First-principles data

formula	space group	system	measured	theory	mean atomic volume [Å³/atom]
rhombohedral SrPb₃S₄	#166	-0.5% uniaxial strain along [1-100]	-	r2SCAN	27
modified spinel Zn₂SiO₄	-	-	volume = 9.90 Å³/atom (diffraction)	PBEsol	10